Calculated properties

[DD-r2SCANH] HgCdC4N4S4 (space group I-4): theoretical bandgap = 4.80 eV [experimental value: band gap = 3.27 eV]
[HSE06] InAl₅As₃Sb₃ (space group P3m1), -0.5% biaxial strain in the (11-20) plane: a-axis lattice constant = 4.228 angstrom, unit cell dimension c = 20.70 angstrom, volumetric mass density = 4.334 g/cm³, mean nearest-neighbour distance = 2.544 angstrom, min. Sb–1NN distance = 2.618 angstrom, d_max from Sb to its first coordination shell = 2.656 angstrom
[PBEsol] ZnInAsSe (space group R3m), -1% biaxial strain in the (0001) plane: cell volume per atom = 25.1 A^3/atom
[PET-MAD-S 1.6+D3(BJ) (machine-learned potential)] zinc-blende BeSe (space group F4̄3m): cell volume per atom = 16.9 A^3/atom
[r2SCAN] LaAg3Al2 (space group P6/mmm): cell volume per atom = 20.3 A^3/atom [experimental value: volume = 20.21 Å³/atom (diffraction)]
[DD-r2SCANH] Rb₃AuI₂ (space group Immm): theoretical direct gap Eg,dir = 5.268 eV
[rVV10] Sn₅GeSi₃C (space group Cm), -4.5% biaxial strain in the (001) plane, other dimensions held: theoretical bandgap = 0.00 eV
[PET-OMat-S (machine-learned potential)] Ni₃InSn₂ (space group P6/mmm), +1.5% biaxial strain in the (0001) plane: cell volume per atom = 17.9 A^3/atom
[PBEsol] SrAg₂PbCl₆ (space group R3̄), +1.5% uniaxial strain along [1-100]: E(ε) − E(0) = 0.316 meV atom⁻¹, uniaxial stress (tension positive) = 0.236 GPa
[HSE06] Cs₅H₃F₂ (space group C2/m) (remark: doubtful: it includes the strain energy of another functional's geometry): heat of formation = -1.19 eV per atom
[PBEsol] Ta₈Cu (space group I4/mmm): theoretical bandgap = 0.00 eV
[PBEsol] MgPd₂As (space group Fm3̄m): cell volume per atom = 15.4 A^3/atom
[PBEsol] TaV₂Ru₃Co₃Pt₃ (space group P1̄): electronic density of states near the Fermi level (within about 0.4 eV) = 0.814 states/eV per atom, modulus of rigidity (Hill average) = 170.9 GPa, VRH Young's modulus = 429.0 GPa, maximum zone-centre phonon frequency ω_max of the modelled cell = 271.1 cm^-1, ΔE_mix vs. Pmmm VRuCoPt and Pmmm TaRuCoPt = 12.09 meV atom⁻¹, ν_VRH = 0.255
[BLYP] AlBN2 (space group P-4m2), +1.5% biaxial strain in the (110) plane: cell volume per atom = 8.6 A^3/atom
[PBEsol+D3] defect chalcopyrite ZnGa2S4 (space group I-4): theoretical bandgap = 2.33 eV
[HSE06] Pb₄Zr₃O₁₀ (space group I4/mmm): theoretical direct gap Eg,dir = 3.134 eV
[r2SCAN+D3(BJ)] Sb2Se2Te (space group R3m), +2.4% uniaxial strain along [1-100], other dimensions held: theoretical direct gap Eg,dir = 0.514 eV
[r2SCAN+D3(BJ)-ATM] SrZrP₂O₈ (space group C2/m): theoretical bandgap = 4.73 eV
[B1WC] SnPtO₄ (space group Cmmm) (remark: doubtful): theoretical bandgap = 1.14 eV
[r2SCAN] PdAuCuZn (space group Pmmm): electronic density of states near the Fermi level (within about 0.2 eV) = 0.190 states/eV per atom, average Fermi velocity = 7.352 10⁵ m/s, isotropically averaged Drude plasma energy = 6.063 eV, direction-averaged ρλ = 14.42 10⁻¹⁶ Ω m²
[r2SCAN+D4] Mg₂AgInSe₄ (space group I4̄2m), at 3 GPa: direction-averaged optical dielectric constant = 5.612, long-wavelength refractive index n∞ averaged over polarisation directions = 2.369
[HSE06] Ta₂Zr₂GeSi (space group P4mm) (remark: without LO-TO splitting): highest Γ-point phonon frequency = 395 cm^-1
[HSE06] Zn₂Pb₂Bi₃As (space group C2): cell volume per atom = 33.6 A^3/atom
[LDA] CaZnP (space group C2/m), +1% uniaxial strain along [010]: E(ε) − E(0) = 0.421 meV atom⁻¹, uniaxial stress (tension positive) = 0.749 GPa
[r2SCAN] Ag2Sb2Se3S3 (space group Cm): volumetric mass density = 5.551 g/cm³, mean nearest-neighbour distance = 2.473 angstrom, a-axis lattice constant = 13.98 angstrom, unit-cell edge length b = 3.956 angstrom, unit cell dimension c = 8.569 angstrom, lattice angle β of the conventional cell = 90.06 deg
[PBEsol] YNi₂GeAs (space group Fmm2): electronic density of states near the Fermi level (within about 0.4 eV) = 0.529 states/eV per atom
[PBEsol] VW3 (space group Immm): electronic density of states near the Fermi level (within about 0.2 eV) = 0.395 states/eV per atom, average Fermi velocity = 7.261 10⁵ m/s, modulus of rigidity (Hill average) = 131.2 GPa, VRH Young's modulus = 342.5 GPa, isotropically averaged Drude plasma energy = 6.783 eV, direction-averaged ρλ = 9.302 10⁻¹⁶ Ω m²
[BEEF-vdW] Ru₂AgGa₄ (space group I4/mmm): heat of formation = -0.10 eV per atom
[PBEsol] CdSn₄Se₅ (space group I4/m): heat of formation = -0.44 eV per atom
[r2SCAN+D3(BJ)-ATM] TaNbCu₃Al₃ (space group P4mm), -3% biaxial strain in the (001) plane: cell volume per atom = 14.1 A^3/atom
[PBEsol+DMFT] CoMn (space group Pm-3m): maximum dynamically screened moment of a d shell in the paramagnetic state = 3.245 Bohr magnetons, largest instantaneous d-electron local moment = 3.474 Bohr magnetons
[PBEsol] scheelite-type PbWO₄ (space group I4₁/a), started as I41/a: total (electronic + ionic) dielectric constant = 22.7 [experimental value: static permittivity = 21.4 (ceramic, microwave frequency)]